Calculations on Cd2SnSiP4 (I-4, #82) with r2SCAN yield a static εr of 12.9.
Calculations on FeCl2 (C2/m) with r²SCAN+U+rVV10 and HSE06 yield a static εr of 6.1.
Calculations on AlAsSe3 (C2/m, #12) with r²SCAN and r²SCAN+rVV10 yield a static εr of 8.7.
Calculations on Sc2GeTe4 (C2/m) with r²SCAN and r²SCAN+rVV10 yield a static εr of 47.9.
With r2SCAN, we obtain for Nd4Cu2O7 (C2/m) a static εr of 22.2.
With r2SCAN, we obtain for Ga2GeO5 (Pnnm) a static εr of 8.7.
With r²SCAN+U and HSE06, we obtain for CoF2 (P42/mnm) a static εr of 5.8. As measured, it has a static permittivity of 5.79 (rutile, single crystal, in the basal plane, 300 K, infrared reflectivity).
With r²SCAN and r²SCAN+rVV10, we obtain for BeGeSb2 (I-42d, #122) a static εr of 14.7.
With r2SCAN, we obtain for Ba2Hf3O8 (C2/m, #12) a static εr of 15.6.
With r²SCAN+U and HSE06, we obtain for MgZn2Ti3O8 (C2/m) a static εr of 28.6.
With r2SCAN, we obtain for AgMg2InS4 (Cm) a static εr of 8.2.
Calculations on La2Ti2O7 (C2/m, #12) with r2SCAN yield a static εr of 12.4. Experimentally, La2Ti2O7 (perovskite layer, P21) has a static permittivity of 46 (ceramic, 298 K, textured, free permittivity, approximate).
Calculations on BiGaAl2S6 (C2/c, #15) with r²SCAN and r²SCAN+rVV10 yield a static εr of 13.2.
With r²SCAN and r²SCAN+rVV10, we obtain for BaHgGeSe4 (Ama2, #40) a static εr of 13.2.
With r²SCAN+U and HSE06, we obtain for Pr2NiO4 (I4/mmm, #139) a static εr of 37.8.
With r2SCAN, we obtain for LiInRh4O8 (F-43m, #216) a static εr of 10.9.